Q: What does r2SCAN give for Cr3NiN in P-4m2?
A: The volume is 10.4 Å³ per atom.

Q: What does PET-OMAD-S+D3(BJ) (machine-learned potential) give for alpha-perfluoromethane in #15 (at a pressure of 2 GPa)?
A: The volume is 11.3 Å³ per atom.
Measurements on CF4 (C2/c) at ambient pressure find a volume of 13.28 Å³/atom (diffraction).

Task: estimate the r2SCAN result for A-type Y2O3 in P-3m1 (-2% uniaxial strain along [11-20]).
Answer: volume 13.5 Å³ per atom
When unstrained Y2O3 (Ia-3) is measured, the volume is 14.87 Å³/atom (diffraction).

Q: What does PBEsol give for YOF in P4/nmm?
A: The volume is 11.4 Å³ per atom.
In the lab, YOF (R-3m) shows a volume of 13.10 Å³/atom (diffraction).